Calculated properties

triclinic KTlCu2Br3Cl [P1] by HSE06 hybrid DFT → V/N 32.3 A^3/atom
orthorhombic Ga2AlNP2 [Imm2], biaxially strained by -3% in the (001) plane by PET-OMAD-S+D3(BJ) (machine-learned potential) → V/N 15.8 A^3/atom
MgZnSe2 [P3m1] by DFT (PBEsol) → V/N 24.2 A^3/atom
orthorhombic BaO4IBr [Aea2] by SOGGA (remark: doubtful: it includes the strain energy of another functional's geometry) → E_form -1.02 eV per atom
cubic Zn4SiGeO8 [F-43m] by r2SCAN meta-GGA → D_calc 5.826 g/cm3, mean nearest-neighbor separation 1.820 angstrom, cell parameter a 8.237 angstrom, average nearest-neighbor distance around Ge (CN = 4) 1.774 angstrom, average nearest-neighbor distance around Si (CN = 4) 1.666 angstrom
monoclinic Sr2Bi2O2Te3 [C2/m] by SevenNet-l3i5 (machine-learned potential) → lowest optical-branch frequency at the BZ center (negative for an imaginary mode) 34.75 cm-1
rhombohedral bismuth scandium telluride BiSc3Te6 [R3m] by TASK → theoretical lowest direct bandgap 1.284 eV
hexagonal intermetallic YMnPb [P63/mmc] by MS-PBEl → DOS within ~0.2 eV of EF 1.008 states/eV per atom, spin polarization near the Fermi level -52.28 %, maximum local spin moment 3.966 Bohr magnetons
triclinic calcium lanthanum ruthenium oxide Ca2LaRuO6 [P-1] by r2SCAN meta-GGA (remark: not the ground state) → E_form -2.60 eV per atom
orthorhombic barium tantalum vanadium nitride Ba2TaVN6 [Amm2] by HSE12s (remark: doubtful: the cell and its end members may not have kept one structure) → ΔE_mix vs. Cmcm BaVN3 and Cmcm BaTaN3 14.60 meV per atom
phenacite-type trigermanium tetranitride, biaxially strained by -2% in the (10-10) plane by evGW0@r2SCAN → theoretical bandgap 4.41 eV
monoclinic Co2SbAsS2 [P21], +1% uniaxial strain parallel to [001] by MS1 → V/N 15.6 A^3/atom
monoclinic intermetallic Ag5Sn [C2] by r2SCAN meta-GGA → lowest optical-branch frequency at the BZ center (negative for an imaginary mode) 63.86 cm-1
rhombohedral indium gallium aluminum antimonide In2Ga3Al2Sb7 [R3m] by PET-MAD-S 1.6 (machine-learned potential) → E_form -0.23 eV per atom
tetragonal intermetallic Sc2NiAl [P4/mmm] by r2SCAN meta-GGA → lowest optical-branch frequency at the BZ center (negative for an imaginary mode) 114.8 cm-1
InBr [Cmcm] by HSE06 hybrid DFT → theoretical bandgap 1.75 eV [expt.: band gap = 2.13 eV (single crystal, 2 K, wavelength-modulated absorption)]
cubic intermetallic HfPtCuIn [F-43m] by mBEEF → DOS within ~0.2 eV of EF 0.338 states/eV per atom, mean carrier speed at the Fermi energy 4.773 10⁵ m/s
monoclinic strontium silver copper selenide Sr2AgCuSe4 [C2/m] by MACE-MPA-0 (machine-learned potential) → V/N 27.6 A^3/atom
rhombohedral ordered NbGa0.5Al1.5 [R-3m] by WC → V/N 15.6 A^3/atom
tetragonal hafnium(IV) silicate [I41/amd], -2% uniaxial strain parallel to [110] by r2SCAN meta-GGA → V/N 10.7 A^3/atom [expt.: unstrained HfSiO4 (I41/amd): volume = 10.73 Å³/atom (diffraction)]
Cu3Au-type Ni3Sn by DFT-LDA → DOS within ~0.2 eV of EF 0.656 states/eV per atom, mean carrier speed at the Fermi energy 1.573 10⁵ m/s
ZnAlBiTe [R3m] by HSE06 hybrid DFT → E_form -0.31 eV per atom
Pd2CuIn [P4/mmm] by DFT (PBEsol) (remark: without LO-TO splitting) → maximum zone-center phonon frequency (no LO-TO splitting) 212 cm-1
AuSiAs [R3m], +3% uniaxial strain along [11-20] by optB88-vdW → V/N 23.9 A^3/atom